Simulation summary

| Formula | Space group | System | Method | Remark | Result | measured |
|---|---|---|---|---|---|---|
| MnP-type NiSi | Pnma, no. 62 | -1.5% equibiaxial strain in (100), other strain components zero | PBEsol | - | theoretical VBM–CBM gap 0.0 eV | unstrained NiSi (Pnma): band gap = 0 eV (a metal, no gap) |
| PbMgSe2 | P3m1, no. 156 | - | LDA | - | volume per atom 31 Å³ per atom | - |
| SnSTe | - | two-dimensional structure, in the MoSTe lattice | PBE | - | D(E) averaged from about 0.2 eV below to about 0.2 eV above EF 0.681 states/eV per atom | - |
| Mg2SnSe6O | - | two-dimensional structure | HSE06 | doubtful | ionization energy 6.8 eV | - |
| YAl3O6 | C2/m | -3.6% biaxial strain in the (001) plane, other dimensions held | r²SCAN | - | theoretical smallest direct gap 5.913 eV | - |
| Ge4N4OS | Cm, no. 8 | [010] axis strained uniaxially by -1% | LDA | - | me* 0.29 m₀ | - |
| ordered MnSe0.25Te0.75 | P4mm, no. 99 | - | LDA | not the ground state | D(E) averaged from about 0.2 eV below to about 0.2 eV above EF 0.764 states/eV per atom; DOS spin polarization near EF 52.11 %; maximum local spin moment 1.520 Bohr magnetons | - |
| W | - | under biaxial strain of +0.75% in the (110) plane | PBE | - | D(E) averaged from about 0.2 eV below to about 0.2 eV above EF 0.455 states/eV per atom; average Fermi velocity 7.924 10⁵ m/s; E(ε) − E(0) 2.379 meV per atom; average in-plane stress (tensile positive) 3.762 GPa | - |
| PdSe | F-43m, no. 216 | - | PBE | - | volume per atom 23 Å³ per atom | PdSe (P42/mbc): volume = 19.50 Å³/atom (153 K, diffraction) |
| Li7TaO6 | R3, no. 146 | [0001] axis strained uniaxially by +4.5% | LDA | - | length of lattice vector a 5.370 Å; c lattice constant 15.04 Å; volumetric mass density 4.317 g/cm^3; average nearest-neighbor distance ⟨dNN⟩ 1.887 Å; minimum distance from Li to its nearest neighbors 1.827 Å; longest center-to-vertex distance in the Li coordination polyhedron 2.059 Å | - |
| Sn3GePb3 | Cm | - | PET-OMAD-S (machine-learned potential) | - | B0 36 GPa | - |
| Sn4C3Ge | P-4m2, no. 115 | - | PBE+D3(BJ) | without LO-TO splitting | ω_max(Γ) 555 cm-1 | - |
| ordered Zr0.5Ti0.5Te2 | - | two-dimensional structure, biaxial strain ε∥ = +1.2% | r2SCAN+D3(BJ)-ATM | - | theoretical VBM–CBM gap 0.0 eV | - |
| Ag8S | Immm | started as Imm2 | rSCAN | - | D(E) averaged from about 0.2 eV below to about 0.2 eV above EF 0.157 states/eV per atom; energy per atom referenced to the Immm structure 0.000 meV per atom | - |
| rock-salt CdTe | - | - | LAK | - | D(E) averaged from about 0.2 eV below to about 0.2 eV above EF 0.310 states/eV per atom; average Fermi velocity 4.731 10⁵ m/s | - |
| MnSnNAs | P3m1, no. 156 | - | PBEsol | - | volumetric mass density 6.140 g/cm^3; average nearest-neighbor distance ⟨dNN⟩ 2.076 Å; length of lattice vector a 3.406 Å; c lattice constant 7.066 Å; average of the 3 shortest interatomic distances from the As site 2.341 Å | - |
| InB2Sb3 | P3m1, no. 156 | P = 1.5 GPa | r²SCAN | - | volume per atom 22 Å³ per atom | - |
| Sr2CaMoO6 | Fm-3m, no. 225 | P = 4.5 GPa | r²SCAN | - | me* 0.88 m₀ | - |
| Ge2Y2O5 | P-3m1, no. 164 | - | rVV10 | - | direction-averaged hole mass mh (harmonic mean) 1.815 m₀ | - |
| α-CsCrCl3 | - | treated as non-magnetic | r²SCAN | - | D(E) averaged from about 0.2 eV below to about 0.2 eV above EF 1.770 states/eV per atom | - |
| SnBiSbTe4 | - | two-dimensional structure, biaxial strain ε∥ = -1% | PBEsol | - | conduction band minimum below the vacuum level 4.2 eV | - |
| Ta3CS2 | Amm2, no. 38 | - | PBEsol | - | heat of formation -0.4 eV per atom | - |
| MnFe4Ni5 | P2/m, no. 10 | - | PBEsol | - | length of lattice vector a 6.067 Å; b-axis length 2.457 Å; c lattice constant 7.505 Å; volumetric mass density 8.854 g/cm^3; average nearest-neighbor distance ⟨dNN⟩ 2.455 Å; interaxial angle β in the conventional cell 106.6 deg | - |
| NaLi2CuTiSe4 | P-42m, no. 111 | under biaxial strain of -2% in the (001) plane | PBE | doubtful | direction-averaged hole mass mh (harmonic mean) 1.506 m₀ | - |